First-principles data

When Cs2Sb2STe2Se (P1) is calculated with hybrid DFT (HSE06), the formation energy from the elements is -0.7 eV/atom. We ran AM05 on W5TiN6 (P3m1) and found that its electronic density of states near the Fermi level (within about 0.4 eV) is 0.581 states/eV per atom. When CSi9 (Imm2) is calculated with PET-OMAD-S (machine-learned potential), the Debye temperature from elastic constants is 621.4 K. When Ba2ScO3F (P4/nmm) is calculated with hybrid DFT (HSE06), the effective mass of electrons is 0.64 m_0. We ran rVV10 on SnWS4 (Cm) and found that its formation energy from the elements is -0.4 eV/atom. When YInOSe2 (P4/nmm) is calculated with r2SCAN+D3(BJ)-ATM (remark: doubtful), the hole conductivity effective mass (directional harmonic mean) is 0.564 m_0. We ran DFT (r2SCAN) on SrLiSF (P4/nmm) (remark: without LO-TO splitting) and found that its highest optical phonon frequency at Γ is 470 cm⁻¹. When KInTe2 (I4/mcm) is calculated with DFT (PBEsol), the crystallographic density D_x is 5.108 g/cc, the average distance from each atom to its closest neighbor is 3.026 Å, the lattice constant a is 8.554 Å, the c-axis lattice parameter is 7.271 Å and the ⟨d⟩ from the K site to its 10 NNs is 3.633 Å. Experiment gives KInTe2 (I4/mcm) a = 8.598, c = 7.312 Å (296 K, diffraction).